formula  space group  system  theory  mean atomic volume [Å³/atom]  experimental value
InAu2Al  P4/mmm  -  LDA  18  -
SrO4  C2/c  -  LDA  11  -
Cu4S3O  I-42m, no. 121  -  MACE-MPA-0 (machine-learned potential)  16  -
rhombohedral perovskite lanthanum aluminium oxide  -  (10-10) biaxial strain, ε = +2.4%  PET-MAD-S 1.6 (machine-learned potential)  11  unstrained LaAlO3 (R-3c): volume 10.85 Å³/atom (diffraction)
tetragonal yttrium disilicide  -  -  PET-OMat-S (machine-learned potential)  19  YSi2 (P6/mmm): volume 17.53 Å³/atom (diffraction)
InGa4P3As2  I-4m2  -  mBEEF  22  -
BaCaBO3F  P-6, no. 174  -  PBEsol  15  -
Na2Zn2GeSn  P-6m2, no. 187  -  HSE06  21  -
Al5P3BiSb  R3m, no. 160  -  BLYP  26  -
AuAg  Pmmn, no. 59  -  r²SCAN-L  18  -
TiSiO4  I-4  -  rMS-RPBEl  21  -
Y4Sc2C3  C2/m  -  r2SCAN  21  -
cooperite (platinous sulfide)  -  at 6 GPa  HSE06  18  PtS (P42/mmc) at ambient pressure: volume 18.36 Å³/atom (diffraction)
Li3InAg2At6  P31m, no. 157  -  PBEsol  39  -
AgAu2Cu9  P-3m1  -  HSE06  13  -
NiCu2Si  I4/mmm, no. 139  -  r2SCAN  11  -